First-principles data

With Stillinger-Weber (force field), we obtain for Cd5S4Se (Cm) a min. optical phonon freq. at Γ (imag. as negative) of 88.28 1/cm.
With HSE06, we obtain for Sr₂WO₅ (C2/c) (ε_biax = -1.2% in the (001) plane) a calculated band gap Eg of 3.9 eV. In the lab, unstrained Sr2WO5 (Pna21) shows a band gap of 4.0 eV (powder, UV-vis diffuse reflectance).
Calculations on LaIr₂B₂C (I4/mmm) with WC yield an E_form of -0.6 eV atom⁻¹.
With PBEsol, we obtain for AgCuSc2Se4 (I-42m) (+1.5% uniaxial strain along [001]) (remark: without LO-TO splitting) a maximum zone-center phonon frequency (no LO-TO splitting) of 271 1/cm.
With r²SCAN+SOC, we obtain for AgAl₃As₂Se₂ (P-4m2) a cell volume per atom of 24 Å³/atom.
Calculations on SrAl₂SiSn (P3m1) with LDA yield an E_form of -0.3 eV atom⁻¹.
With HSE06, we obtain for CdZn₃Te₄ (Pmm2) a calculated band gap Eg of 2.0 eV.
Calculations on Ta₄NbN₅ (P-6m2) with PBEsol yield a min. optical phonon freq. at Γ (imag. as negative) of 89.26 1/cm.
With r²SCAN+rVV10, we obtain for GeAs₄STe₆ (P-3m1) (with the lattice vectors of GeSb₄STe₆) (remark: without LO-TO splitting) a maximum zone-center phonon frequency (no LO-TO splitting) of 216 1/cm.
With WC, we obtain for Sc₂AuZnSi₂ (P-6m2) (with the lattice vectors of La₂AuZnSi₂) a density of states within about 0.2 eV of the Fermi energy of 0.718 states/eV per atom.
Calculations on Mg₄Zn₃In (P4/mmm) with PBEsol yield a min. optical phonon freq. at Γ (imag. as negative) of 77.35 1/cm.
With HISS, we obtain for LaZnGe (P4/nmm) a cell volume per atom of 24 Å³/atom.